- TiCsO6Cl in P312, +1.2% equibiaxial strain in (0001): PBEsol (remark: without LO-TO splitting) highest zone-center phonon frequency 725 cm-1
- Sc2Sb2S3Te3 in R-3m: HSE06+D3(BJ) theoretical band gap 0.00 eV
- CaInGe in C2/m, on the lattice of SrInGe: optB86b-vdW density of states within about 0.2 eV of the Fermi level 0.310 states/eV per atom
- silicon carbide in Cmmm, +1.6% equibiaxial strain in (001): rev-vdW-DF2 volume 15.0 Å³/atom; vs measured: unstrained SiC (R3m): volume = 10.33 Å³/atom (diffraction)
- Cu5Co4 in I4/mmm: MACE-MPA-0 (machine-learned potential) formation energy 0.15 eV/atom
- Ni2GeSi in Pmc21: r2SCAN+rVV10 formation energy -0.37 eV/atom
- Ga6Sb5N in P31m: r2SCAN volume 25.0 Å³/atom
- Zn5Hg2S4Se3 in R3m: PBEsol (remark: without LO-TO splitting) highest zone-center phonon frequency 326 cm-1
- Te in P3121, +3% shear strain between [0001] and [1-100]: HSE03 theoretical smallest direct gap 0.720 eV, energy relative to the unstrained cell 2.619 meV/atom, shear stress 0.820 GPa; vs measured: unstrained Te (P3121): band gap = 0.33 eV (298 K)
- Ni3Pt in R-3m: HSE12 theoretical band gap 0.00 eV
- InCu2La2 in Immm: HSE12s theoretical band gap 0.00 eV
- Cd2MgSTe2 in P3m1: r2SCAN (remark: without LO-TO splitting) highest zone-center phonon frequency 274 cm-1
- ScBiS3 in P21/m: HSE06 theoretical smallest direct gap 2.368 eV, hole mass (harmonic mean over directions) 0.546 m_e
- LuCu4In in F-43m, +3.6% biaxial strain in the (001) plane: PET-MAD-S 1.6 (machine-learned potential) energy relative to the unstrained cell 19.06 meV/atom, mean in-plane stress, positive in tension 5.475 GPa
- Ga5AlCo4Ir2 in I4/mmm: PBEsol formation energy -0.40 eV/atom
- NbCoSi in F-43m, +4.5% uniaxial strain along [111]: BEEF-vdW volume 15.2 Å³/atom
- M-YTaO4 in C2/c, +1% uniaxial strain along [100]: r2SCAN theoretical smallest direct gap 4.839 eV; vs measured: unstrained YTaO4 (C2/c): optical gap = 5.0 eV (single crystal, absorption edge from Tauc plots of polarized transmittance)
- rock-salt indium(III) nitride, (110) in-plane biaxial strain of -2.4%, no out-of-plane cell relaxation: PBEsol lowest optical phonon at the zone centre (negative if imaginary) 302.8 cm⁻¹
- V4CN in C2/m: PET-OMat-S (machine-learned potential) (remark: without LO-TO splitting) highest zone-center phonon frequency 714 cm-1
- calcium indate in Cmcm, +1% equibiaxial strain in (100): r2SCAN (remark: without LO-TO splitting) highest zone-center phonon frequency 614 cm-1
- In2CdPt9 in P-3m1: MACE-MPA-0 (machine-learned potential) (remark: without LO-TO splitting) highest zone-center phonon frequency 171 cm-1
- Ba5Sb2OS in P4/mmm: HSE06 theoretical smallest direct gap 1.162 eV
- wolframite InTaO4 in P2/c, +4.5% shear strain between [100] and [010]: PBEsol lowest optical phonon at the zone centre (negative if imaginary) 104.0 cm⁻¹, mean electronic relative permittivity 4.939, long-wavelength refractive index (mean over directions) 2.222
- NaKRbP in F-43m: r2SCAN volume 28.2 Å³/atom